Computed values

Crystal	Space group	experiment	Theory	Elastic modulus E at the HSE06 level [GPa]	Shear modulus (HSE06) [GPa]	Incompressibility [GPa]
silicon(IV) oxide	Ia-3d, cubic	SiO2 (amorphous, fused quartz): shear modulus 31 GPa (293 K); SiO2 (amorphous, vitreous): Young's modulus 73 GPa (298 K); SiO2 (rutile type, P42/mnm): bulk modulus 306 GPa (single crystal, Brillouin scattering)	HSE06	102	38	102